Simulation summary

formula	space group	system	method	remark	result	experiment
BaSrHfZrO6	Pmmm	-	PBEsol	-	V/N 14 Å³ per atom	-
SnSb2Se2Te2	R-3m, no. 166	-0.8% (0001) biaxial strain	r²SCAN	-	unit-cell edge length a 4.224 angstrom; c 38.68 angstrom; ρ 6.464 g/cm³; ⟨dNN⟩ 2.963 angstrom; smallest first-neighbour distance of antimony 2.990 angstrom; maximum distance from Sb to its first-shell neighbors 3.212 angstrom	-
zinc-blende InBi	-	+1% (110) biaxial strain	PBEsol	-	calculated band-gap energy 0.0 eV	-
orthorhombic SiS2	-	-	PBE0	-	calculated band-gap energy 4.5 eV	-
1T-HfSe2	P-3m1	+1% biaxial strain in the (0001) plane, other dimensions held	GW (G0W0@PBE)	-	calculated smallest valence-to-conduction band gap at the same k-point 2.082 eV	unstrained HfSe2 (1T, P-3m1): smallest direct gap = 2.02 eV (reflectivity)
Te-I	-	-	PBE+D3(BJ)	without LO-TO splitting	highest optical phonon frequency at Γ 126 cm⁻¹	highest zone-centre phonon = 144 cm⁻¹ (crystalline tellurium (helical chains), Raman spectroscopy)
HfMoSe5	I4mm, no. 107	-	PBEsol	-	V/N 39 Å³ per atom	-
Sc4Ga3N7	C2/m	-	HSE06	-	calculated smallest valence-to-conduction band gap at the same k-point 2.026 eV	-